DFT results

OFR2 gives NpCo2Si2 in I4/mmm (remark: not the ground state) a volume of 14 Å³/atom.

PET-MAD-S 1.6+D3(BJ) (machine-learned potential) predicts that C5H4N2O3S2 in P-1, triclinic (at 1.5 gigapascals) (remark: doubtful: it relaxed to a cell whose proportions differ from the given one's by over 8%) has a volume of 10 Å³/atom. Experimentally, C5H4N2O3S2 (P-1) at ambient pressure has a volume of 11.38 Å³/atom (293 K, diffraction).

vdW-DF-cx predicts that K2GeF6 (potassium fluorogermanate) in P-3m1, trigonal (+2.4% (0001) biaxial strain) has a volume of 15 Å³/atom. As measured, unstrained K2GeF6 (P-3m1) has a volume of 14.13 Å³/atom (diffraction).

HSE06 gives Al1 K1 Te2 in P4_2/m, tetragonal (+3% (001) biaxial strain) a volume of 53 Å³/atom.

EAM (force field) gives Ag12CuAu in Cmmm a volume of 17 Å³/atom.

PET-OMAD-S+D3(BJ) (machine-learned potential) predicts that Br1 Te1 in P-1, triclinic has a volume of 29 Å³/atom.

PET-MAD-S 1.6 (machine-learned potential) predicts that CaZnBiSb in I4/mmm (+0.5% biaxial strain in the (100) plane) has a volume of 27 Å³/atom.

r²SCAN gives C4 O1 Sn5 in Immm, orthorhombic a volume of 14 Å³/atom.